Computed values

According to GW (G₀W₀@PBEsol), AgAlO2 (P63/mmc) (+0.5% biaxial strain in the (0001) plane) has a theoretical bandgap energy of 2.75 eV. Experimentally, unstrained AgAlO2 (Pna21) has a band gap of 2.95 eV (powder).
At the r2SCAN+rVV10 level, B6 N5 Sb1 (P-6m2, #187) shows a DOS near E_F (about ±0.4 eV) of 0.095 states/eV per atom.
At the PBEsol level, O2 Pd1 Sr1 (P4/mmm, #123) shows a formation energy per atom of -1.67 eV per atom.
According to PBEsol, B4 Cr3 (Immm, #71) has a DOS near E_F (about ±0.2 eV) of 0.649 states/eV per atom.
According to PBE, C2 Mo1 Ta1 (P4/mmm, #123) has a Debye temperature (elastic) of 629.8 K.
According to MACE-MPA-0 (machine-learned potential), ordered Si0.25Ge0.75 (P-6m2, #187) (uniaxial strain ε = +2% along [1-100]) has a lowest zone-centre optic mode frequency (negative when imaginary) of 59.46 1/cm.
At the PBEsol level, Al1 Ga1 In1 Sb3 (Imm2, #44) (uniaxial strain ε = +1% along [001]) shows a strain energy per atom of 0.463 meV per atom and a σ_uniaxial (tensile > 0) of 0.485 GPa.
According to SevenNet-l3i5 (machine-learned potential), Fe6 Ge3 Lu1 Si3 (P-6m2, #187) has an incompressibility of 160 GPa.
At the PBE level, Ti1 W1 (Cmmm, #65) (uniaxial strain ε = -3% along [010]) (remark: without LO-TO splitting) shows a highest phonon wavenumber at q = 0 (without LO–TO splitting) of 233 1/cm.
According to PBEsol, hexagonal close-packed lead has a volume per atom of 29.9 Å³/atom. Experimentally, Pb (P63/mmc) has a volume of 29.31 Å³/atom (diffraction).
According to PBE+D3(BJ), selenium (Se) (P3121, #152) has a theoretical bandgap energy of 0.45 eV. In the lab, it shows a band gap of 1.79 eV.
According to PBE, ordered Zn0.5Hg0.5S0.5Te0.25Se0.25 (Pm, #6) (ε_biax = -1.5% in the (001) plane) has a unit cell dimension a of 6.804 Å, a b lattice parameter of 4.160 Å, a unit-cell parameter c of 7.426 Å, a crystal density of 6.341 g/cm³, an avg. NN distance r_NN of 2.458 Å and a minimum first-shell distance around S of 2.332 Å.
According to r2SCAN0, O6 Pb2 Sn1 Ti1 (Fm-3m, #225) has a theoretical minimum direct band gap of 5.319 eV.
At the SevenNet-l3i5 (machine-learned potential) level, Ag5 Au3 (Pm, #6) (uniaxial strain ε = +2% along [100]) shows a strain energy per atom of 1.346 meV per atom and a σ_uniaxial (tensile > 0) of 1.181 GPa.
According to PBEsol, a two-dimensional structure of Se1 Te1 W1 (uniaxially strained in-plane by +2%, normal to a shortest lattice vector) has a VBM depth below vacuum of 4.89 eV.
According to PBE, gallium bismuthide (GaBi) (R-3m, #166) (remark: doubtful) has an energy per atom referenced to the CsCl-type structure of 37.20 meV per atom.
According to PBE, Au1 In1 P2 (P-4m2, #115) has a formation energy per atom of 0.06 eV per atom.
According to GFN1-xTB (tight binding), B5N2P3 (Imm2) has an incompressibility of 220 GPa.
According to MACE-MPA-0 (machine-learned potential), cupric oxide (CuO) (P42/mmc, #131) has a volume per atom of 11.2 Å³/atom. Experimentally, CuO (C2/c) has a volume of 10.11 Å³/atom (diffraction).
According to HSEsol, O5 Ti1 W1 (Pmn21, #31) has a theoretical bandgap energy of 2.40 eV.
According to PBEsol, Ge1 Pd1 Pt1 Si1 (Pmn21, #31) has a crystal density of 10.88 g/cm³, an avg. NN distance r_NN of 2.466 Å, a unit cell dimension a of 3.568 Å, a b lattice parameter of 5.672 Å, a unit-cell parameter c of 6.066 Å and a mean distance d_avg of the 10 nearest atoms from the Pd site of 2.694 Å.
At the LDA (VWN) level, H6 Mg2 Os1 (Fm-3m, #225) shows a theoretical bandgap energy of 3.19 eV.
At the PBE level, copper (Cu) (Fm-3m, #225) (ε_biax = +1% in the (001) plane) shows a mean Fermi velocity ⟨v_F⟩ of 10.85 10⁵ m/s, a strain energy per atom of 0.893 meV per atom and a ⟨σ_∥⟩ (tension positive) of 1.188 GPa.
According to PET-OMat-S (machine-learned potential), ordered Ta0.5Nb0.5P (Cm, #8) has a lowest zone-centre optic mode frequency (negative when imaginary) of 106.0 1/cm.